DFT results

HSE06 predicts that Mg3P2O8 (#166) has a calculated bandgap of 6.93 eV.
r2SCAN+rVV10 gives Y8Ge3Te4Se (#166) a calculated bandgap of 0.00 eV.
HSE06 predicts that NbSn4Hg3Ag8Se16 (#1) has a calculated bandgap of 0.50 eV.
HSE06 predicts that Ca5Dy3Mn3Ti5O24 (P1) (remark: 4f levels left out) has a calculated bandgap of 2.14 eV.
HSE06 predicts that CrAl7Bi4O18 (#3) has a calculated bandgap of 3.58 eV.
r2SCAN+rVV10 predicts that Tb2Te3 (Fddd) (remark: 4f levels left out) has a calculated bandgap of 0.77 eV.
HSE06+D3 predicts that PtS2 (#164) has a calculated bandgap of 0.70 eV. Measurements on it find a band gap of 0.95 eV.
HSE06 gives Ag8Hg4Sn3TcSe16 (Cm) a calculated bandgap of 0.52 eV.
r2SCAN predicts that Sn2HfO6 (#60) has a calculated bandgap of 3.20 eV.
HSE06 gives Al2GaP3 (#9) a calculated bandgap of 2.27 eV.
r2SCAN gives KNaZnAs2O7 (P21/c) a calculated bandgap of 3.79 eV.
r2SCAN+rVV10 predicts that BaTl2Se2 (#166) has a calculated bandgap of 1.76 eV.
DD-r2SCANH with spin-orbit coupling gives BeAg2SiSe4 (#82) a calculated bandgap of 2.74 eV.
HSE06 predicts that zinc-blende ZnSe (F-43m) has a calculated bandgap of 2.42 eV. Experimentally, ZnSe (F-43m) has a band gap of 2.67 eV (cubic, 300 K).
an optimally tuned hybrid with spin-orbit coupling predicts that CrSrO4 (#14) has a calculated bandgap of 5.09 eV. Measurements on it find a band gap of 2.45 eV (monazite-type, optical absorption).
HSE06 gives HfCaTeO6 (#149) a calculated bandgap of 4.63 eV.